Computed values

hybrid DFT (HSE06) gives CaLaCuGa (F-43m) an elastic constant C44 of 33.70 GPa, a Poisson's ratio (Hill average) of 0.267, a longitudinal speed of sound in a polycrystal of 4.003 km/s, a transverse speed of sound in a polycrystal of 2.256 km/s and an elastic Debye temperature of 255.1 K.
hybrid DFT (HSE06) predicts that Hf2CrPd (Fm-3m) has an elastic constant C44 of 51.59 GPa, a Poisson's ratio (Hill average) of 0.314, a longitudinal speed of sound in a polycrystal of 4.437 km/s, a transverse speed of sound in a polycrystal of 2.311 km/s and an elastic Debye temperature of 298.4 K.
PET-MAD-S 1.6 (machine-learned potential) gives SrPt$_{3}$P (P4mm) an elastic constant C44 of 60.70 GPa, a Poisson's ratio (Hill average) of 0.322, a longitudinal speed of sound in a polycrystal of 4.034 km/s, a transverse speed of sound in a polycrystal of 2.069 km/s and an elastic Debye temperature of 261.7 K. When SrPt3P (tetragonal distorted antiperovskite (antipolar), P4/nmm) is measured, the Debye temperature is 190 K (ceramic, calorimetric, specific heat in 9 T field).
DFT-PBEsol predicts that LiBaBi (P4/nmm) has an elastic constant C44 of 15.64 GPa, a Poisson's ratio (Hill average) of 0.237, a longitudinal speed of sound in a polycrystal of 2.990 km/s, a transverse speed of sound in a polycrystal of 1.756 km/s and an elastic Debye temperature of 183.6 K.
MACE-MPA-0 (machine-learned potential) predicts that YZnAsO (R$\bar{3}$m) has an elastic constant C44 of 41.81 GPa, a Poisson's ratio (Hill average) of 0.288, a longitudinal speed of sound in a polycrystal of 5.078 km/s, a transverse speed of sound in a polycrystal of 2.769 km/s and an elastic Debye temperature of 351.2 K.
DFT-PBEsol gives In4PAs2Sb (R3m) an elastic constant C44 of 22.00 GPa, a Poisson's ratio (Hill average) of 0.301, a Vickers hardness (empirical estimate) of 3.695 GPa, a longitudinal speed of sound in a polycrystal of 3.973 km/s, a transverse speed of sound in a polycrystal of 2.119 km/s and an elastic Debye temperature of 229.3 K.
PET-OMAD-S (machine-learned potential) gives Sr$_{3}$Se$_{2}$Te (P$\bar{3}$m1) an elastic constant C44 of 33.89 GPa, a Poisson's ratio (Hill average) of 0.239, a longitudinal speed of sound in a polycrystal of 3.950 km/s, a transverse speed of sound in a polycrystal of 2.313 km/s and an elastic Debye temperature of 241.2 K.
PET-OMat-S (machine-learned potential) predicts that SrMgTiPt$_{2}$ (I$\bar{4}$m2) has an elastic constant C44 of 30.14 GPa, a Poisson's ratio (Hill average) of 0.338, a longitudinal speed of sound in a polycrystal of 3.831 km/s, a transverse speed of sound in a polycrystal of 1.896 km/s and an elastic Debye temperature of 228.1 K.
DFT-PBEsol gives CsRb$_{4}$AgO$_{2}$Te (P4/mmm) an elastic constant C44 of 5.79 GPa, a highest zone-centre vibration of the computed cell of 527.5 cm⁻¹, an energy of mixing from Cs5AgO2Te and Rb5AgO2Te in the P4/mmm structure of 0.227 meV/atom, a Poisson's ratio (Hill average) of 0.310, a longitudinal speed of sound in a polycrystal of 2.910 km/s and a transverse speed of sound in a polycrystal of 1.526 km/s.
CHGNet 0.3.0 (machine-learned potential) predicts that NiGaF$_{6}$ (R$\bar{3}$) has an elastic constant C44 of 42.34 GPa, a Poisson's ratio (Hill average) of 0.234, a longitudinal speed of sound in a polycrystal of 4.318 km/s, a transverse speed of sound in a polycrystal of 2.546 km/s and an elastic Debye temperature of 363.0 K.
SevenNet-0 (machine-learned potential) predicts that Ca2H2O2ClBr (P3m1) has an elastic constant C44 of 13.26 GPa, a Poisson's ratio (Hill average) of 0.312, a longitudinal speed of sound in a polycrystal of 4.593 km/s, a transverse speed of sound in a polycrystal of 2.400 km/s and an elastic Debye temperature of 309.7 K.
PET-OMat-S (machine-learned potential) predicts that Ta$_{2}$Ti$_{2}$VN$_{5}$ (P$\bar{6}$m2) has an elastic constant C44 of 159.6 GPa, a Poisson's ratio (Hill average) of 0.224, a longitudinal speed of sound in a polycrystal of 7.656 km/s, a transverse speed of sound in a polycrystal of 4.567 km/s and an elastic Debye temperature of 697.0 K.
SG4 gives SrB$_{2}$C$_{2}$ (I4/mcm) an elastic constant C44 of 62.19 GPa, a highest zone-centre vibration of the computed cell of 1267 cm⁻¹, a Poisson's ratio (Hill average) of 0.210, a longitudinal speed of sound in a polycrystal of 8.324 km/s, a transverse speed of sound in a polycrystal of 5.042 km/s and an elastic Debye temperature of 733.0 K.
DFT-PBEsol gives HfPd$_{2}$Mn (I4/mmm) (remark: doubtful: differences from other cells or methods may come from unequal k-meshes, smearings or other settings) an elastic constant C44 of 91.00 GPa.
PET-OMat-S (machine-learned potential) gives hexagonal VWPt6 (P-6m2) an elastic constant C44 of 76.74 GPa, a Poisson's ratio (Hill average) of 0.338, a longitudinal speed of sound in a polycrystal of 4.476 km/s, a transverse speed of sound in a polycrystal of 2.213 km/s and an elastic Debye temperature of 298.1 K.
SevenNet-l3i5+D3(BJ) (machine-learned potential) predicts that NaGeAs (R3m) has an elastic constant C44 of 13.82 GPa, a Poisson's ratio (Hill average) of 0.264, a longitudinal speed of sound in a polycrystal of 3.410 km/s, a transverse speed of sound in a polycrystal of 1.932 km/s and an elastic Debye temperature of 225.7 K.
PET-MAD-S 1.6 (machine-learned potential) predicts that Mg2HgZnTe4 (R3m) has an elastic constant C44 of 11.62 GPa, a Poisson's ratio (Hill average) of 0.335, a longitudinal speed of sound in a polycrystal of 3.319 km/s, a transverse speed of sound in a polycrystal of 1.652 km/s and an elastic Debye temperature of 172.4 K.
PET-OMat-S (machine-learned potential) predicts that tetragonal La3AuN3 (P4/mmm) has an elastic constant C44 of 49.30 GPa, a Poisson's ratio (Hill average) of 0.283, a longitudinal speed of sound in a polycrystal of 4.750 km/s, a transverse speed of sound in a polycrystal of 2.614 km/s and an elastic Debye temperature of 327.5 K.
PET-OMAD-S (machine-learned potential) predicts that ordered Sn$_{0.3}$Ge$_{0.7}$ (R3m) has an elastic constant C44 of 17.84 GPa, a Poisson's ratio (Hill average) of 0.312, a Vickers hardness (empirical estimate) of 3.363 GPa, a longitudinal speed of sound in a polycrystal of 3.858 km/s, a transverse speed of sound in a polycrystal of 2.017 km/s and an elastic Debye temperature of 226.1 K.
PET-OMAD-S (machine-learned potential) gives NbB$_{4}$ (P6$_{3}$/mmc) an elastic constant C44 of 122.9 GPa, a Poisson's ratio (Hill average) of 0.239, a longitudinal speed of sound in a polycrystal of 9.004 km/s, a transverse speed of sound in a polycrystal of 5.271 km/s and an elastic Debye temperature of 848.6 K.
PET-OMAD-S (machine-learned potential) gives Mo$_{2}$Si$_{2}$C (P6$_{3}$/mmc) an elastic constant C44 of 47.63 GPa, a Poisson's ratio (Hill average) of 0.387, a longitudinal speed of sound in a polycrystal of 6.054 km/s, a transverse speed of sound in a polycrystal of 2.600 km/s and an elastic Debye temperature of 368.5 K.
MACE-MPA-0 (machine-learned potential) gives CaYPd$_{4}$In$_{2}$ (P$\bar{6}$m2) an elastic constant C44 of 25.06 GPa, a Poisson's ratio (Hill average) of 0.293, a longitudinal speed of sound in a polycrystal of 3.557 km/s, a transverse speed of sound in a polycrystal of 1.926 km/s and an elastic Debye temperature of 231.1 K.
PET-OMat-S (machine-learned potential) gives Pd2AgGa (I4/mmm) an elastic constant C44 of 47.37 GPa and a Poisson's ratio (Hill average) of 0.430.
MACE-MPA-0 (machine-learned potential) predicts that CaLa2SiO6 (R-3) has an elastic constant C44 of 43.01 GPa, a Poisson's ratio (Hill average) of 0.341, a longitudinal speed of sound in a polycrystal of 5.960 km/s, a transverse speed of sound in a polycrystal of 2.930 km/s and an elastic Debye temperature of 421.2 K.
MACE-MPA-0 (machine-learned potential) predicts that SrNiZnGe$_{2}$ (I4mm) has an elastic constant C44 of 38.81 GPa, a Poisson's ratio (Hill average) of 0.282, a longitudinal speed of sound in a polycrystal of 4.334 km/s, a transverse speed of sound in a polycrystal of 2.388 km/s and an elastic Debye temperature of 294.7 K.
DFT-PBEsol gives La$_{2}$ScInN$_{4}$ (P4/mmm) an elastic constant C44 of 83.80 GPa, a Poisson's ratio (Hill average) of 0.289, a longitudinal speed of sound in a polycrystal of 5.965 km/s, a transverse speed of sound in a polycrystal of 3.250 km/s and an elastic Debye temperature of 433.6 K.
SevenNet-0 (machine-learned potential) gives VMo$_{2}$AlC$_{2}$ (P6$_{3}$/mmc) an elastic constant C44 of 51.02 GPa, a Poisson's ratio (Hill average) of 0.382, a longitudinal speed of sound in a polycrystal of 6.403 km/s, a transverse speed of sound in a polycrystal of 2.803 km/s and an elastic Debye temperature of 411.6 K.
SevenNet-0 (machine-learned potential) gives CoFeO3 (R3c) an elastic constant C44 of 46.89 GPa, a Poisson's ratio (Hill average) of 0.300, a longitudinal speed of sound in a polycrystal of 5.552 km/s, a transverse speed of sound in a polycrystal of 2.969 km/s and an elastic Debye temperature of 458.3 K.
PET-OMat-S (machine-learned potential) gives Ti2RhPtPb2 (P-6m2) an elastic constant C44 of 17.92 GPa, a Poisson's ratio (Hill average) of 0.393, a longitudinal speed of sound in a polycrystal of 3.602 km/s, a transverse speed of sound in a polycrystal of 1.511 km/s and an elastic Debye temperature of 192.2 K.
PET-OMAD-S (machine-learned potential) predicts that Ti$_{4}$ZrV$_{3}$C$_{4}$ (R3m) has an elastic constant C44 of 56.88 GPa, a Poisson's ratio (Hill average) of 0.337, a longitudinal speed of sound in a polycrystal of 6.525 km/s, a transverse speed of sound in a polycrystal of 3.237 km/s and an elastic Debye temperature of 465.3 K.
DFT-PBEsol gives Mg$_{6}$PtIn$_{2}$ (P$\bar{6}$2m) an elastic constant C44 of 20.29 GPa, a Poisson's ratio (Hill average) of 0.299, a longitudinal speed of sound in a polycrystal of 3.956 km/s, a transverse speed of sound in a polycrystal of 2.117 km/s and an elastic Debye temperature of 255.4 K.
rigid-ion Morse (force field) gives Ti$_{2}$GeO$_{6}$ (P$\bar{3}$1m) an elastic constant C44 of 131.2 GPa, a Poisson's ratio (Hill average) of 0.277, a longitudinal speed of sound in a polycrystal of 9.135 km/s, a transverse speed of sound in a polycrystal of 5.077 km/s and an elastic Debye temperature of 781.1 K.